Relaxed structures from a DFT study of Na on Bi's site in SrBi2Ta2O9 (Cmc21)

They can include metastable forms and reference structures, such as a clean host or a free molecule. Learned potentials proposed many of the starting structures, and made any amorphous part.

A periodic cell (Bi15NaO72Sr8Ta16, charge +2), relaxed in HSE06 with forces of up to 0.20 eV/Å left:
112
Lattice="0 0 -11.1166 0 11.1055 -5.5583 12.5713 -2.7764 0" pbc="T T T"
O 10.456 8.373 -15.475
O 1.714 8.376 -15.395
O 6.279 8.361 -15.105
O 8.674 4.551 -14.151
O 0.031 6.696 -14.054
O 3.947 7.261 -14.131
Ta 10.497 4.18 -14.001
Ta 2.106 6.962 -13.986
Sr 0.019 9.729 -13.982
Bi 5.019 4.226 -13.741
Bi 7.551 6.861 -13.625
Bi 5.121 9.588 -13.542
O 10.494 2.716 -12.689
O 2.17 5.474 -12.72
O 10.464 8.283 -12.695
O 1.773 2.737 -12.616
O 10.882 5.515 -12.631
O 1.724 8.29 -12.605
O 6.359 5.481 -12.5
O 6.359 8.259 -12.347
O 5.835 2.85 -12.153
O 4.085 4.069 -11.389
O 8.634 0.971 -11.262
O 0.081 4.401 -11.277
O 8.65 6.467 -11.327
O 12.515 7.177 -11.27
Sr 0.035 1.369 -11.196
Ta 10.439 1.367 -11.216
Ta 1.981 4.182 -11.217
Sr 12.559 4.185 -11.204
Ta 10.55 6.953 -11.211
O 3.954 9.392 -11.231
Ta 2.138 9.705 -11.209
O 4.98 3.055 -11.03
Bi 7.654 4.64 -10.869
Bi 7.526 -1.202 -10.657
Na 4.616 0.756 -10.749
Bi 5.005 7.161 -10.693
O 2.111 5.628 -9.952
O 10.923 0.046 -9.863
O 2.197 0.076 -9.936
O 1.838 2.822 -9.854
O 10.538 2.819 -9.931
O 1.673 8.378 -9.853
O 10.397 8.396 -9.905
O 10.886 5.591 -9.848
O 6.322 5.689 -9.642
O 6.282 8.453 -9.555
O 6.294 -0.05 -9.397
O 0.007 1.148 -8.551
O 8.655 4.545 -8.615
O 3.934 7.332 -8.61
O 8.698 -0.949 -8.481
O 0.026 6.712 -8.506
Ta 10.556 -1.374 -8.44
Ta 2.169 1.402 -8.408
Sr 0.008 4.188 -8.424
Ta 10.483 4.183 -8.444
Ta 2.076 6.962 -8.445
Sr 0.022 9.73 -8.418
O 3.965 1.735 -8.316
Bi 7.615 1.057 -7.905
Bi 7.5 6.702 -7.896
Bi 4.999 9.477 -7.911
Bi 4.918 3.885 -7.733
O 10.488 2.728 -7.151
O 2.129 5.493 -7.179
O 2.044 -0.076 -7.14
O 10.944 -0.025 -7.071
O 1.67 2.744 -7.071
O 10.887 5.525 -7.076
O 1.73 8.296 -7.064
O 10.47 8.293 -7.137
O 6.317 2.638 -6.787
O 6.229 8.15 -6.782
O 6.35 -0.161 -6.702
O 6.268 5.397 -6.75
O 8.67 0.981 -5.832
O 3.934 3.818 -5.837
O 8.65 6.522 -5.756
O 3.948 9.357 -5.757
Sr 0.034 1.372 -5.657
Ta 10.494 1.371 -5.671
Ta 2.026 4.173 -5.66
O 0.034 4.436 -5.748
Ta 10.479 6.927 -5.657
O 0.027 9.969 -5.721
Sr 0.002 6.955 -5.648
Ta 2.085 9.711 -5.647
Bi 7.544 -1.293 -5.192
Bi 7.577 4.317 -5.169
Bi 4.986 7.124 -5.18
Bi 5.088 1.507 -5.097
O 2.027 0.058 -4.368
O 10.504 2.807 -4.364
O 2.111 5.609 -4.381
O 10.913 0.037 -4.306
O 1.702 2.827 -4.292
O 10.911 5.585 -4.298
O 6.368 0.104 -3.997
O 6.253 2.95 -3.955
O 6.312 5.666 -4.036
O 3.941 1.714 -3.088
O 12.549 -1.605 -2.93
Ta 10.544 -1.364 -2.865
O 8.684 -0.829 -2.89
Ta 2.13 1.401 -2.888
Sr 0.001 4.19 -2.889
Bi 7.571 0.975 -2.355
O 2.121 -0.047 -1.593
O 10.93 -0.005 -1.491
O 6.302 -0.215 -1.192

A periodic cell (Bi15NaO72Sr8Ta16, charge +1, net moment 1 μB), relaxed in HSE06 with forces of up to 0.11 eV/Å left:
112
Lattice="0 0 -11.1166 0 11.1055 -5.5583 12.5713 -2.7764 0" pbc="T T T"
O 10.446 8.416 -15.502
O 1.715 8.386 -15.404
O 6.259 8.346 -15.088
O 8.648 4.568 -14.171
O 12.532 3.961 -14.115
O 3.925 7.196 -14.066
Ta 10.487 4.186 -14.005
Ta 2.08 6.977 -13.99
Sr 0.009 9.742 -13.99
Bi 7.518 6.822 -13.615
Bi 4.943 4.184 -13.507
Bi 5.098 9.559 -13.55
O 10.439 2.705 -12.737
O 1.947 5.525 -12.732
O 10.488 8.264 -12.732
O 1.676 2.75 -12.636
O 10.851 5.507 -12.619
O 1.688 8.319 -12.626
O 6.378 5.411 -12.421
O 6.022 2.542 -12.304
O 6.313 8.216 -12.34
O 3.897 4.045 -11.501
O 8.673 0.881 -11.342
O 12.533 1.631 -11.274
O 8.643 6.598 -11.296
O 12.537 7.194 -11.277
O 3.936 9.343 -11.25
Sr 0.024 1.402 -11.183
Ta 10.498 1.394 -11.21
Ta 2.088 4.178 -11.233
Sr 0.003 6.941 -11.211
Ta 10.56 6.972 -11.219
Ta 2.136 9.722 -11.22
O 6.216 2.731 -11.036
Bi 7.785 4.697 -10.753
Bi 7.533 -1.204 -10.669
Na 4.652 0.929 -10.653
Bi 5.02 7.127 -10.676
O 2.171 0.085 -9.94
O 1.754 2.828 -9.856
O 10.437 2.854 -9.95
O 2.046 5.634 -9.943
O 10.859 5.606 -9.857
O 1.664 8.388 -9.856
O 10.444 8.42 -9.947
O 10.884 0.055 -9.837
O 6.348 5.681 -9.596
O 6.263 8.447 -9.548
O 6.285 -0.073 -9.397
O 8.65 4.59 -8.563
O 3.92 7.304 -8.594
O 0.003 1.148 -8.542
O 12.549 3.952 -8.523
Sr 0.019 4.196 -8.455
Ta 2.074 6.975 -8.46
Ta 10.543 -1.359 -8.437
O 8.685 -0.962 -8.435
Ta 2.149 1.43 -8.429
O 3.95 1.783 -8.425
Ta 10.497 4.189 -8.427
Sr 0.013 9.734 -8.418
Bi 7.586 1.037 -7.901
Bi 5.018 9.502 -7.891
Bi 7.518 6.719 -7.844
Bi 4.924 3.919 -7.733
O 10.472 2.715 -7.177
O 2.081 5.516 -7.18
O 10.493 8.274 -7.177
O 2.069 -0.048 -7.145
O 10.944 -0.03 -7.063
O 1.666 2.759 -7.077
O 10.881 5.525 -7.062
O 1.705 8.308 -7.075
O 6.279 2.619 -6.802
O 6.209 8.147 -6.751
O 6.318 -0.179 -6.709
O 6.239 5.423 -6.723
O 3.909 3.862 -5.862
O 8.659 0.974 -5.836
O 8.643 6.576 -5.767
O 3.934 9.388 -5.772
Sr 0.036 1.387 -5.659
Ta 10.482 1.377 -5.672
Ta 2.011 4.192 -5.666
O 0.013 4.449 -5.749
Ta 10.474 6.95 -5.652
Ta 2.083 9.728 -5.658
O 0.014 9.984 -5.718
Sr 12.564 4.194 -5.642
Bi 7.52 -1.315 -5.187
Bi 5.006 7.07 -5.167
Bi 5.085 1.528 -5.051
Bi 7.545 4.287 -5.086
O 2.082 0.075 -4.372
O 10.453 2.84 -4.402
O 2.083 5.626 -4.385
O 10.903 0.062 -4.3
O 1.705 2.84 -4.301
O 10.875 5.622 -4.296
O 6.355 0.089 -3.998
O 6.246 2.935 -3.952
O 6.291 5.675 -4.012
O 12.564 -1.621 -2.983
O 3.928 1.784 -3.005
Ta 10.558 -1.365 -2.872
O 8.678 -0.932 -2.942
Ta 2.106 1.421 -2.882
Sr 12.566 1.437 -2.859
Bi 7.681 0.933 -2.366
O 2.097 -0.032 -1.597
O 10.917 -0.036 -1.515
O 6.358 -0.254 -1.222

A periodic cell (Bi15NaO72Sr8Ta16), relaxed in HSE06:
112
Lattice="0 0 -11.1166 0 11.1055 -5.5583 12.5713 -2.7764 0" pbc="T T T"
O 10.483 8.396 -15.547
O 1.671 8.378 -15.417
O 6.37 8.4 -15.118
O 12.569 3.937 -14.1
O 8.65 4.538 -14.052
O 3.919 7.328 -14.119
Ta 10.491 4.199 -13.992
Ta 2.072 6.961 -14.016
Sr 0.007 9.759 -13.995
Bi 5.026 4.005 -13.413
Bi 7.552 6.735 -13.422
Bi 4.974 9.5 -13.378
O 10.467 8.262 -12.753
O 10.521 2.72 -12.749
O 2.066 5.506 -12.728
O 1.687 2.744 -12.628
O 10.896 5.529 -12.63
O 1.68 8.291 -12.646
O 6.354 2.792 -12.302
O 6.262 5.491 -12.258
O 6.232 8.174 -12.322
O 8.672 1.064 -11.432
O 3.925 3.87 -11.366
O 3.914 9.382 -11.446
O 12.568 1.643 -11.289
O 8.646 6.636 -11.329
O 0.02 9.977 -11.307
Sr 0.005 1.393 -11.197
Ta 10.502 1.393 -11.229
Ta 2.103 4.17 -11.226
Sr 0.012 6.939 -11.22
Ta 10.47 6.943 -11.226
Ta 2.052 9.73 -11.238
O 6.219 -0.125 -10.902
Bi 7.78 -1.594 -10.73
Na 4.891 1.74 -10.704
Bi 5.081 7.008 -10.746
Bi 7.494 4.175 -10.648
O 10.442 2.865 -9.964
O 10.52 8.409 -9.968
O 2.107 0.065 -9.946
O 10.862 0.066 -9.865
O 1.719 2.818 -9.854
O 2.107 5.62 -9.934
O 10.895 5.609 -9.862
O 1.717 8.379 -9.867
O 6.252 8.39 -9.564
O 6.263 5.608 -9.541
O 6.433 2.885 -9.352
O 8.616 -1.089 -8.749
O 0.003 6.694 -8.554
O 12.51 -1.601 -8.548
Ta 10.503 -1.375 -8.455
Ta 2.16 1.423 -8.455
Ta 10.5 4.19 -8.457
O 8.675 4.596 -8.5
O 3.911 7.353 -8.473
O 3.948 1.744 -8.438
Sr 0.002 4.165 -8.436
Ta 2.063 6.955 -8.435
Sr 0.003 9.745 -8.448
Bi 5.113 3.893 -7.991
Bi 7.562 6.674 -7.928
Bi 4.917 9.361 -7.914
Bi 7.6 1.301 -7.733
O 2.041 -0.051 -7.186
O 10.477 2.716 -7.197
O 2.074 5.496 -7.155
O 10.51 8.258 -7.197
O 10.784 -0.044 -7.084
O 1.67 2.747 -7.081
O 10.919 5.508 -7.075
O 1.633 8.292 -7.091
O 6.291 -0.121 -6.882
O 6.323 5.4 -6.76
O 6.272 8.183 -6.77
O 6.335 2.674 -6.658
O 8.622 1.125 -5.808
O 12.518 1.624 -5.764
O 8.656 6.632 -5.807
O 3.868 9.228 -5.841
Sr 12.561 -1.381 -5.675
Ta 10.516 1.415 -5.655
O 3.917 3.763 -5.689
Ta 2.119 4.139 -5.671
Ta 10.508 6.923 -5.683
Ta 2.069 9.716 -5.668
O 0.01 9.978 -5.748
Sr 0.01 6.928 -5.646
Bi 7.51 4.31 -5.109
Bi 5.059 7.089 -5.113
Bi 7.505 -1.225 -4.991
Bi 5.005 1.573 -5.038
O 2.127 0.069 -4.394
O 10.463 2.865 -4.395
O 2.063 5.61 -4.39
O 10.841 0.058 -4.301
O 1.646 2.823 -4.306
O 10.875 5.605 -4.3
O 6.278 2.891 -3.951
O 6.307 5.653 -3.957
O 6.267 0.106 -3.926
O 8.644 -1.095 -3.013
O 0.014 1.154 -2.988
O 3.905 1.815 -3.019
Ta 10.494 -1.374 -2.889
Ta 2.066 1.416 -2.888
Sr 0.005 4.193 -2.868
Bi 7.545 1.358 -2.24
O 2.1 -0.055 -1.62
O 10.896 -0.05 -1.525
O 6.197 -0.059 -1.215

A periodic cell (Bi15NaO72Sr8Ta16, charge -1, net moment 1 μB), relaxed in HSE06:
112
Lattice="0 0 -11.1166 0 11.1055 -5.5583 12.5713 -2.7764 0" pbc="T T T"
O 10.402 8.407 -15.523
O 1.669 8.37 -15.434
O 6.243 8.419 -15.135
O 12.537 3.908 -14.129
O 8.64 4.555 -14.122
O 3.903 7.283 -14.132
Ta 10.48 4.18 -14.028
Ta 2.071 6.948 -14.035
Sr 0.002 9.747 -14.009
Bi 7.546 6.732 -13.463
Bi 5.026 9.519 -13.526
Bi 5.032 3.947 -13.395
O 10.451 2.711 -12.755
O 10.463 8.279 -12.756
O 2.034 5.503 -12.738
O 10.881 5.51 -12.659
O 1.666 8.289 -12.665
O 1.675 2.749 -12.649
O 6.262 8.197 -12.355
O 6.331 2.718 -12.303
O 6.294 5.446 -12.326
O 3.918 3.862 -11.367
O 8.655 6.588 -11.371
O 3.896 9.327 -11.357
O 8.635 1.009 -11.324
O 12.538 1.635 -11.31
Ta 10.486 6.941 -11.252
O 12.561 7.195 -11.337
Ta 2.082 9.714 -11.256
Sr 12.566 -1.38 -11.229
Ta 10.487 1.392 -11.237
Ta 2.1 4.159 -11.245
Sr 0.006 6.933 -11.239
Bi 7.498 -1.184 -10.68
Na 5.06 1.558 -10.673
Bi 7.538 4.253 -10.682
Bi 5.045 7.086 -10.722
O 10.435 2.858 -9.971
O 2.075 5.609 -9.954
O 10.491 8.389 -9.965
O 2.112 0.058 -9.945
O 10.885 0.052 -9.884
O 1.699 2.816 -9.873
O 10.902 5.605 -9.888
O 1.672 8.374 -9.88
O 6.282 5.619 -9.591
O 6.251 8.434 -9.583
O 6.273 0.006 -9.422
O 6.544 2.862 -9.316
O 12.537 -1.629 -8.57
O 12.57 3.932 -8.582
O 3.908 7.307 -8.576
Ta 10.517 -1.357 -8.462
O 8.677 -0.864 -8.515
Ta 2.134 1.42 -8.469
Sr 0.014 4.192 -8.466
Ta 10.515 4.208 -8.468
O 8.693 4.632 -8.543
Ta 2.074 6.97 -8.469
Sr 0.001 9.761 -8.464
O 3.922 1.784 -8.446
Bi 5.101 3.869 -7.986
Bi 7.402 1.12 -7.941
Bi 7.556 6.683 -7.914
Bi 5.028 9.509 -7.873
O 2.06 -0.047 -7.179
O 10.534 2.742 -7.202
O 2.041 5.51 -7.175
O 10.5 8.269 -7.191
O 10.933 -0.034 -7.093
O 1.64 2.751 -7.096
O 10.933 5.53 -7.095
O 1.657 8.302 -7.1
O 6.322 5.359 -6.789
O 6.251 8.153 -6.77
O 6.216 -0.157 -6.726
O 6.26 2.567 -6.721
O 8.64 1.065 -6.01
O 3.908 3.797 -5.797
O 8.664 6.543 -5.849
O 3.895 9.316 -5.809
Sr 0.001 1.381 -5.67
Ta 10.501 1.398 -5.718
O 12.529 1.639 -5.724
Ta 2.1 4.151 -5.701
Sr 0 6.929 -5.673
Ta 10.488 6.944 -5.684
O 12.56 7.214 -5.723
Ta 2.075 9.72 -5.678
Bi 5.048 7.06 -5.154
Bi 7.489 -1.245 -5.105
Bi 5.02 1.53 -5.093
Bi 7.528 4.291 -5.119
O 2.084 0.055 -4.391
O 10.405 2.842 -4.421
O 2.072 5.608 -4.404
O 10.792 0.051 -4.332
O 1.688 2.818 -4.32
O 10.872 5.603 -4.318
O 6.29 0.115 -3.98
O 6.263 2.876 -3.994
O 6.32 5.667 -4.022
O 12.562 -1.593 -3.004
O 8.622 -1.096 -3.012
O 3.911 1.753 -2.982
Ta 10.457 -1.372 -2.907
Ta 2.072 1.409 -2.905
Sr 12.556 1.393 -2.905
Bi 7.491 1.232 -2.242
O 2.054 -0.05 -1.615
O 10.856 -0.036 -1.544
O 6.293 -0.176 -1.184

A periodic cell (Bi15NaO72Sr8Ta16, charge -2), relaxed in HSE06 with forces of up to 0.11 eV/Å left:
112
Lattice="0 0 -11.1166 0 11.1055 -5.5583 12.5713 -2.7764 0" pbc="T T T"
O 10.493 8.382 -15.524
O 1.669 8.37 -15.42
O 6.242 8.434 -15.147
O 3.91 7.271 -14.159
O 12.556 3.919 -14.093
O 8.653 4.552 -14.137
Ta 10.485 4.178 -14.02
Ta 2.083 6.95 -14.022
Sr 0.007 9.745 -13.993
Bi 5.09 9.606 -13.562
Bi 7.532 6.754 -13.471
Bi 5.026 3.956 -13.433
O 10.456 2.705 -12.74
O 2.046 5.49 -12.737
O 10.514 8.253 -12.744
O 1.674 2.732 -12.63
O 10.891 5.499 -12.638
O 1.694 8.279 -12.641
O 6.274 8.233 -12.383
O 6.328 2.728 -12.344
O 6.284 5.458 -12.333
O 3.918 3.852 -11.38
O 8.661 6.615 -11.381
O 8.632 1.015 -11.311
O 12.542 1.625 -11.301
O 3.918 9.351 -11.313
O 0.006 9.953 -11.317
Sr 0 1.383 -11.205
Ta 10.482 1.383 -11.23
Ta 2.103 4.151 -11.238
Sr 0.009 6.925 -11.223
Ta 10.491 6.926 -11.237
Ta 2.097 9.708 -11.24
Bi 7.508 -1.173 -10.685
Na 5.06 1.571 -10.685
Bi 7.477 4.265 -10.696
Bi 5.05 7.172 -10.738
O 10.449 2.843 -9.954
O 2.075 5.608 -9.956
O 10.509 8.385 -9.958
O 10.872 0.045 -9.858
O 2.124 0.055 -9.948
O 1.712 2.818 -9.859
O 10.895 5.59 -9.866
O 1.672 8.365 -9.864
O 6.29 5.695 -9.596
O 6.266 8.485 -9.579
O 6.279 0.014 -9.451
O 6.427 2.939 -9.387
O 8.663 -1.07 -8.564
O 3.911 7.309 -8.589
Ta 10.495 -1.383 -8.454
O -0.001 1.151 -8.549
Ta 2.132 1.408 -8.455
O 12.566 3.902 -8.544
Ta 10.492 4.18 -8.451
O 8.679 4.603 -8.529
Ta 2.085 6.955 -8.459
O 3.921 1.791 -8.421
Sr 0.002 4.164 -8.435
Sr 0.007 9.736 -8.448
Bi 7.441 1.245 -8.041
Bi 5.055 3.904 -8.019
Bi 7.532 6.714 -7.944
Bi 5.057 9.541 -7.921
O 2.079 -0.071 -7.176
O 10.465 2.707 -7.178
O 2.086 5.486 -7.178
O 10.485 8.252 -7.189
O 10.876 -0.051 -7.075
O 1.653 2.732 -7.075
O 10.93 5.503 -7.077
O 1.675 8.279 -7.085
O 6.266 -0.092 -6.772
O 6.246 2.626 -6.76
O 6.317 5.386 -6.811
O 6.243 8.163 -6.8
O 12.559 1.632 -5.755
O 3.9 3.768 -5.753
O 8.67 6.549 -5.816
O 3.91 9.299 -5.793
O 0.015 9.976 -5.759
O 8.652 0.996 -5.716
Sr 0 1.369 -5.669
Ta 10.468 1.373 -5.677
Ta 2.083 4.142 -5.682
Sr 0.005 6.912 -5.658
Ta 10.495 6.928 -5.685
Ta 2.089 9.711 -5.675
Bi 5.026 1.583 -5.168
Bi 7.514 4.328 -5.166
Bi 5.028 7.096 -5.165
Bi 7.541 -1.13 -5.146
O 2.084 0.06 -4.387
O 10.478 2.84 -4.396
O 2.062 5.609 -4.398
O 10.906 0.035 -4.299
O 1.667 2.811 -4.297
O 10.897 5.596 -4.307
O 6.284 0.148 -3.992
O 6.265 2.895 -4.026
O 6.318 5.682 -4.036
O 8.659 -1.045 -3.045
O 0.006 1.14 -2.955
O 3.912 1.78 -2.99
Ta 10.485 -1.374 -2.901
Ta 2.083 1.403 -2.894
Sr 12.567 1.403 -2.884
Bi 7.483 1.253 -2.305
O 2.111 -0.069 -1.616
O 10.866 -0.051 -1.516
O 6.304 -0.155 -1.23

A periodic cell (Bi15NaO72Sr8Ta16, charge -1, net moment 1 μB), relaxed in HSE06 with forces of up to 0.16 eV/Å left:
112
Lattice="0 0 -11.1166 0 11.1055 -5.5583 12.5713 -2.7764 0" pbc="T T T"
O 10.482 8.389 -15.515
O 1.677 8.376 -15.427
O 6.229 8.419 -15.146
O 8.647 4.526 -14.155
O 3.913 7.273 -14.158
O 12.553 3.919 -14.117
Ta 10.493 4.175 -14.032
Ta 2.084 6.956 -14.03
Sr 12.566 6.963 -14.009
Bi 5.086 9.591 -13.562
Bi 7.519 6.772 -13.472
Bi 5.018 3.939 -13.403
O 1.688 2.749 -12.652
O 10.454 2.716 -12.741
O 2.039 5.503 -12.746
O 10.88 5.507 -12.656
O 1.7 8.294 -12.659
O 10.53 8.274 -12.742
O 6.265 8.219 -12.38
O 6.331 2.728 -12.31
O 6.285 5.456 -12.338
O 3.917 3.862 -11.383
O 8.657 6.619 -11.379
O 8.635 1.014 -11.314
O 12.539 1.633 -11.309
O 3.915 9.338 -11.298
O 0.014 9.961 -11.339
Sr 12.568 -1.384 -11.232
Ta 10.49 1.391 -11.237
Ta 2.102 4.163 -11.244
Sr 0.008 6.936 -11.235
Ta 10.491 6.933 -11.248
Ta 2.094 9.72 -11.249
Bi 7.472 -1.199 -10.702
Na 5.019 1.551 -10.686
Bi 7.45 4.298 -10.702
Bi 5.008 7.172 -10.727
O 10.449 2.841 -9.95
O 2.073 5.62 -9.964
O 10.521 8.382 -9.957
O 10.873 0.04 -9.869
O 2.184 0.075 -9.945
O 1.694 2.824 -9.88
O 10.892 5.596 -9.883
O 1.664 8.377 -9.881
O 6.245 5.677 -9.59
O 6.263 8.454 -9.572
O 6.274 -0.004 -9.432
O 6.383 2.946 -9.364
O 0.032 1.144 -8.563
O 12.558 3.931 -8.562
O 3.9 7.334 -8.592
Ta 10.492 -1.373 -8.463
O 8.666 -1.043 -8.509
Ta 2.089 1.427 -8.464
Sr 12.564 1.42 -8.468
Ta 10.49 4.195 -8.461
O 8.677 4.614 -8.543
Ta 2.067 6.979 -8.472
Sr 0.002 9.754 -8.458
O 3.9 1.935 -8.402
Bi 7.493 1.149 -7.993
Bi 7.501 6.703 -7.963
Bi 5.098 3.812 -7.889
Bi 5.024 9.515 -7.898
O 2.121 -0.04 -7.181
O 10.481 2.723 -7.177
O 2.039 5.518 -7.194
O 10.52 8.276 -7.183
O 10.917 -0.033 -7.095
O 1.615 2.751 -7.092
O 10.925 5.525 -7.089
O 1.668 8.304 -7.099
O 6.283 5.351 -6.823
O 6.238 8.152 -6.787
O 6.274 -0.127 -6.739
O 6.292 2.561 -6.711
O 3.913 3.841 -5.969
O 8.667 0.969 -5.762
O 8.66 6.568 -5.832
O 3.904 9.285 -5.803
Sr 0.004 1.369 -5.666
Ta 10.472 1.374 -5.693
Ta 2.045 4.167 -5.715
O 0.013 4.425 -5.739
Sr 0.001 6.939 -5.675
Ta 10.479 6.937 -5.693
Ta 2.084 9.724 -5.674
O 0.025 9.988 -5.731
Bi 7.552 -1.201 -5.128
Bi 5.067 1.485 -5.112
Bi 7.536 4.302 -5.085
Bi 4.998 7.079 -5.147
O 2.092 0.064 -4.391
O 10.467 2.831 -4.405
O 2.1 5.611 -4.414
O 10.908 0.039 -4.316
O 1.753 2.827 -4.327
O 10.88 5.598 -4.322
O 6.307 0.112 -3.987
O 6.266 2.875 -4.002
O 6.306 5.673 -4.03
O 8.665 -1.062 -3.044
O 0.025 1.174 -2.98
O 3.94 1.749 -2.968
Ta 10.493 -1.366 -2.911
Ta 2.101 1.405 -2.897
Sr 0.008 4.175 -2.895
Bi 7.499 1.245 -2.243
O 2.103 -0.053 -1.614
O 10.867 -0.035 -1.533
O 6.294 -0.171 -1.204

A periodic cell (Bi15NaO72Sr8Ta16, charge +4), relaxed in DD-RSH-CAM with forces of up to 0.29 eV/Å left:
112
Lattice="0 0 -11.1166 0 11.1055 -5.5583 12.5713 -2.7764 0" pbc="T T T"
O 10.588 8.329 -15.516
O 6.135 8.901 -15.154
O 8.683 4.577 -14.069
O 0.052 6.677 -14.12
Sr 12.529 6.951 -14.069
O 3.907 7.725 -14.134
Ta 10.503 4.151 -14.021
Ta 2.003 6.98 -14.029
Bi 7.669 6.704 -13.369
Bi 5.091 3.963 -13.299
Bi 5.094 9.461 -13.341
O 10.486 2.69 -12.753
O 10.408 8.222 -12.751
O 2.154 5.538 -12.75
O 10.963 5.493 -12.707
O 1.619 8.292 -12.683
O 6.259 8.121 -12.36
O 6.628 2.921 -12.172
O 6.376 5.445 -12.183
O 3.893 9.467 -11.65
O 3.943 3.774 -11.404
O 0.046 4.335 -11.383
O 8.745 0.827 -11.34
Sr 0.018 1.329 -11.301
Ta 10.615 1.316 -11.255
Ta 2.13 4.132 -11.27
O 8.701 6.161 -11.315
Sr 0.05 6.871 -11.257
O 12.548 7.179 -11.287
Ta 1.998 9.73 -11.284
Ta 10.535 6.868 -11.247
Bi 7.779 -1.375 -10.896
Na 5.069 1.675 -10.741
Bi 7.333 4.464 -10.588
Bi 4.955 7.196 -10.525
O 1.905 0 -9.993
O 10.617 2.731 -9.985
O 2.066 5.563 -9.957
O 10.42 8.296 -9.97
O 10.953 -0.039 -9.92
O 1.783 2.765 -9.898
O 10.991 5.545 -9.932
O 1.752 8.334 -9.946
O 6.204 5.783 -9.486
O 6.189 8.561 -9.522
O 6.404 3.088 -9.439
O 4.521 -0.031 -9.051
O 8.704 4.447 -9.032
O 8.645 -1.05 -8.79
O 12.544 3.926 -8.562
O 12.567 -1.597 -8.514
Ta 10.442 -1.395 -8.487
O 3.962 1.12 -8.502
Ta 1.928 1.35 -8.495
Ta 10.563 4.139 -8.545
Sr 0.034 4.157 -8.467
Ta 2.082 6.945 -8.474
O 3.908 7.328 -8.544
Sr 0.005 9.72 -8.487
Bi 5.179 4.047 -7.845
Bi 7.565 6.868 -7.773
Bi 5.047 9.674 -7.758
Bi 7.576 1.272 -7.703
O 1.875 -0.076 -7.192
O 1.844 2.728 -7.16
O 10.475 2.723 -7.225
O 2.044 5.503 -7.18
O 10.721 5.491 -7.173
O 1.644 8.274 -7.157
O 10.553 8.282 -7.192
O 10.824 -0.063 -7.148
O 6.318 -0.218 -6.844
O 6.398 5.412 -6.792
O 6.326 2.649 -6.697
O 6.317 8.275 -6.731
O 8.643 1.095 -5.894
O 12.541 7.084 -5.864
O 3.858 9.258 -5.871
O 12.55 1.561 -5.8
O 3.97 3.862 -5.758
O 8.63 6.781 -5.813
Sr 0.008 1.41 -5.7
Ta 10.543 1.386 -5.711
Sr 12.559 4.128 -5.731
Ta 2.17 4.168 -5.69
Ta 10.517 6.907 -5.71
Ta 2.015 9.687 -5.718
Bi 5.052 1.624 -4.971
Bi 7.502 4.422 -4.976
Bi 4.96 7.347 -4.983
Bi 7.545 -1.16 -4.921
O 2.133 0.023 -4.418
O 10.802 -0.007 -4.384
O 1.733 2.799 -4.369
O 10.52 2.8 -4.401
O 10.854 5.532 -4.378
O 2.153 5.618 -4.395
O 1.642 8.33 -4.382
O 6.346 0.212 -3.91
O 6.262 3.003 -3.931
O 6.384 5.883 -3.882
O 0.014 1.151 -3.082
O 3.947 1.78 -2.965
Ta 10.527 -1.407 -2.934
O 8.657 -1.076 -2.935
Ta 2.092 1.403 -2.926
Sr 0.026 4.136 -2.949
Bi 7.656 1.247 -2.092
O 2.057 -0.058 -1.647
O 10.937 -0.064 -1.607
O 1.704 2.735 -1.582
O 6.384 -0.102 -0.991
